Computed values

* CaC2-type LuC2 (I4/mmm): LAK length of lattice vector a 3.596 angstrom, cell parameter along the c axis 6.081 angstrom [experimental value: a = 3.563, c = 5.964 Å (CaC2 type, 297 K, neutron diffraction)]
* cubic TiCaO3 (Pm-3m, #221): vdW-DF2 length of lattice vector a 3.928 angstrom [experimental value: a = 3.897 Å (cubic perovskite, high-temperature phase, above about 1400 C)]
* Ti3Na2O7 (P2_1/m, #11): B3LYP length of lattice vector a 8.632 angstrom, unit-cell edge length b 3.790 angstrom, cell parameter along the c axis 9.239 angstrom, interaxial angle β 101.77 deg
* Tl2BiP2S7 (C2/c): BLYP (remark: it relaxed far from the starting structure) length of lattice vector a 24.667 angstrom, unit-cell edge length b 7.082 angstrom, cell parameter along the c axis 20.414 angstrom, interaxial angle β 118.90 deg
* rock-salt LaSb: BLYP length of lattice vector a 6.676 angstrom [experimental value: a = 6.475 Å (NaCl type)]
* shandite Sn2Co3S2: HSEsol length of lattice vector a 5.360 angstrom, cell parameter along the c axis 13.132 angstrom [experimental value: a = 5.376, c = 13.155 Å (rhombohedral shandite, hexagonal setting, powder XRD)]
* alpha-Cr: RPBE length of lattice vector a 2.906 angstrom [experimental value: a = 2.88 Å]
* Cu3Au-type Rh3Hf: r²SCAN+D3 length of lattice vector a 3.899 angstrom [experimental value: a = 3.916 Å (Cu3Au type)]
* cubic RuSe2: BEEF-vdW length of lattice vector a 6.041 angstrom [experimental value: a = 5.92 Å (C2 (pyrite type))]
* AlB2-type LuB2 (P6/mmm): revPBE+D3 length of lattice vector a 3.196 angstrom, cell parameter along the c axis 3.655 angstrom [experimental value: a = 3.246, c = 3.704 Å (hexagonal)]
* Bi2Sr2O5 (Pnma, #62): DFT-HSE06 length of lattice vector a 14.582 angstrom, unit-cell edge length b 6.167 angstrom, cell parameter along the c axis 7.677 angstrom [experimental value: a = 14.307 Å (powder XRD, on the paper's own axes)]
* CsGdZnTe3 (Cmcm): LAK length of lattice vector a 4.529 angstrom, unit-cell edge length b 17.142 angstrom, cell parameter along the c axis 11.983 angstrom [experimental value: a = 4.416, b = 16.715, c = 11.699 Å (153 K, diffraction, on the paper's own axes)]